Calculated properties

We ran DD-RSH-CAM with spin-orbit coupling on Ba3Al3N5 (P-1) and found that its calculated smallest vertical gap relative to the band gap Eg, both from DD-RSH-CAM is 0.14 eV.
When Sr2MgP2 (Cmc21) is calculated with HSEsol, the cell volume per atom is 26.2 Å3/atom.
When LiSbTeO6 (P-31c) is calculated with HSE, the calculated minimum direct band gap is 4.55 eV.
We ran r2SCAN+rVV10 on Mg2Zn3Sn2 (R3m) and found that its density ρ is 5.64 g/cm³, its E_compound − E_competing phases is 183 meV/atom, its crystal binding energy relative to isolated atoms is 2.18 eV/atom and its N(EF) is 0.31 per eV per atom.
We ran Boltzmann equation in r2SCAN on YAl3N4 (Cm) and found that its relative coherence contribution to the lattice thermal conductivity at 300 K (r2SCAN) is 0.44 %, its lattice thermal conductivity anisotropy ratio κ_max/κ_min at 300 K (BTE, r2SCAN) is 2.26, its r2SCAN BTE phonon thermal conductivity κph in the direction of poorest heat conduction at 300 K is 19.60 W/m·K, its average frequency-normalised phonon broadening at 300 K at the r2SCAN level is 0.6 % and its κl,avg (300 K, phonon BTE, r2SCAN) is 29.34 W/m·K.
Measurements on LaSc3(BO3)4 (monoclinic, C2/c) find a thermal conductivity of 3.2 W/(m K) (single crystal, 300 K, undoped). We ran HSE on β-LaSc3(BO3)4 (temperature: 300) and found that its κL,c (300 K, BTE, HSE06) is 3.58 W/m·K.
When SrRh4Si3 (P21/m) is calculated with r²SCAN, the ΔHf is -0.83 eV/atom.
When cubic perovskite BaRuO3 (Pm-3m) is calculated with r²SCAN, the ΔHf is -2.02 eV/atom.
We ran r²SCAN on AgInAl4Te8 (C2) and found that its bulk elastic modulus is 31 GPa.
When Ge3TeSe2 (P3m1) is calculated with r2SCAN+rVV10, the ΔHf is -0.13 eV/atom.
When Na2MgSnTe4 (I-42m) is calculated with HSE, the calculated minimum direct band gap is 1.34 eV.
When CuNbO3 (C2/m) is measured, the volume is 13.54 Å³/atom (diffraction). When CuNbO3 (C2/m) is calculated with r²SCAN, the cell volume per atom is 13.8 Å3/atom.